Computed values

Q: What does r2SCAN+D3(BJ) give for Ga$_2$AlPAs$_2$ (P3m1, trigonal)?
A: The cell volume per atom is 21.7 Å³ per atom.

Q: What does DFT-LDA give for YAl$_2$Si$_2$ (P-3m1, trigonal)?
A: The N(E$_F$) is 0.324 states/eV per atom.

Task: estimate the GGA-PBE result for Hf$_5$CN$_4$ (R-3m, rhombohedral) (+1.5% biaxial strain in the (0001) plane).
Answer: cell volume per atom 12.0 Å³ per atom

Q: What does GGA-PBEsol give for BaSb$_2$ (P6/mmm, hexagonal)?
A: The cell volume per atom is 34.6 Å³ per atom.
In the lab, BaSb2 (P21/m) shows a volume of 34.73 Å³/atom (293 K, diffraction).

Q: What does DFT-LDA give for a 2D sheet of GeTaVS$_6$?
A: The formation enthalpy is -0.77 eV/atom.

Q: What does MACE-MPA-0 (machine-learned potential) give for In2Al2P3As (Pm)?
A: The polycrystalline shear modulus in the Voigt-Reuss-Hill approximation is 33.33 GPa, the E$_{VRH}$ is 87.51 GPa, the VRH Poisson's ratio is 0.313, the Vickers hardness H$_V$ from an empirical formula is 5.034 GPa, the polycrystalline longitudinal elastic wave velocity v$_l$ is 5.610 km s⁻¹ and the polycrystalline transverse sound velocity is 2.929 km s⁻¹.

Task: estimate the DFT-LDA result for ZnGeN$_2$ (zinc germanium nitride) (R3m, rhombohedral) (+1.6% biaxial strain in the (0001) plane).
Answer: out-of-plane strain normal to (0001) -0.842 %

Q: What does PET-OMAD-S (machine-learned potential) give for WTi$_2$Se$_6$ (C2/m, monoclinic) (remark: doubtful: it includes the strain energy of another functional's geometry)?
A: The formation enthalpy is -0.87 eV/atom.

Task: estimate the DFT-LDA result for KVSO$_6$ (P2$_1$2$_1$2$_1$, orthorhombic).
Answer: lattice parameter a 5.326 Å, cell parameter along the b axis 7.945 Å, c 10.97 Å, crystal density 3.121 g/cc, average nearest-neighbour interatomic distance 1.659 Å and min. V–1NN distance 1.593 Å
As measured, it has a = 5.477, b = 8.263, c = 11.1 Å (powder, neutron and X-ray diffraction, on the paper's own axes).

Task: estimate the GGA-PBEsol result for SnGeO$_4$ (Cmmm, orthorhombic) (at 7.5 GPa).
Answer: lattice parameter a 6.378 Å, cell parameter along the b axis 6.471 Å, c 3.034 Å, crystal density 6.773 g/cc, average nearest-neighbour interatomic distance 1.911 Å and min. Ge–1NN distance 1.864 Å

Q: What does GGA-PBEsol give for MgSnAs$_2$ (R3m, rhombohedral) (+0.75% uniaxial strain along [11-20])?
A: The average Poisson strain is -0.260 %.

Q: What does DFT-LDA give for Na$_4$Mn$_4$PAs$_3$ (P4mm, tetragonal) (+1.6% biaxial strain in the (100) plane, other dimensions held)?
A: The highest spin moment of any atom is 3.755 Bohr magnetons.

Q: What does r2SCAN+rVV10 give for TaWS$_2$Se$_2$ (P3m1, trigonal) (+2.4% biaxial strain in the (0001) plane, other dimensions held)?
A: The DOS within ~0.2 eV of E$_F$ is 0.413 states/eV per atom.

Task: estimate the r2SCAN+D3(BJ) result for WMoS$_2$Se$_2$ (Cm, monoclinic).
Answer: harmonic mean of the directional hole effective masses 0.777 mₑ

Q: What does GGA-PBEsol give for Ru$_2$RhNi (P2/m, monoclinic) (at 5 GPa)?
A: The cell volume per atom is 12.6 Å³ per atom.

Q: What does GGA-PBEsol give for MgZnO2 (R3m) (+2.4% biaxial strain in the (0001) plane, other dimensions held)?
A: The static dielectric constant ε$_0$ is 8.3.

Q: What does GGA-PBEsol give for pyrochlore Hg$_2$Nb$_2$O$_7$ (+1% biaxial strain in the (001) plane) (remark: without LO-TO splitting)?
A: The highest optical phonon frequency at Γ is 861 cm⁻¹.

Task: estimate the r²SCAN result for a 2D sheet of SnO$_2$ (tin dioxide).
Answer: electron affinity 5.35 eV

Task: estimate the MACE-MPA-0 (machine-learned potential) result for BaMnF4 (Cmc21).
Answer: cell volume per atom 17.1 Å³ per atom
Experimentally, it has a volume of 16.13 Å³/atom (296 K, diffraction).

Task: estimate the PW91 result for YPbPS (P4/mmm, tetragonal) (-4.5% biaxial strain in the (001) plane, other dimensions held) (remark: doubtful).
Answer: DOS within ~0.2 eV of E$_F$ 0.057 states/eV per atom

Task: estimate the GGA-PBEsol result for PtSi (platinum silicide) (P6$_3$/mmc, hexagonal) (remark: doubtful: it includes the strain energy of another functional's geometry).
Answer: formation enthalpy -0.57 eV/atom
Experimentally, PtSi (Pnma) has a formation enthalpy of -120 kJ/mol (298.15 K).

Task: estimate the GGA-PBE result for rutile WO2 (P42/mnm).
Answer: cell volume per atom 11.3 Å³ per atom
As measured, WO2 (P21/c) has a volume of 11.09 Å³/atom (diffraction).

Q: What does GGA-PBE give for La4Fe7Si6 (Im-3m)?
A: The formation enthalpy is -0.31 eV/atom.

Task: estimate the GGA-PBE result for Ti$_2$TaNbN$_4$ (P2/m, monoclinic).
Answer: DOS within ~0.2 eV of E$_F$ 0.444 states/eV per atom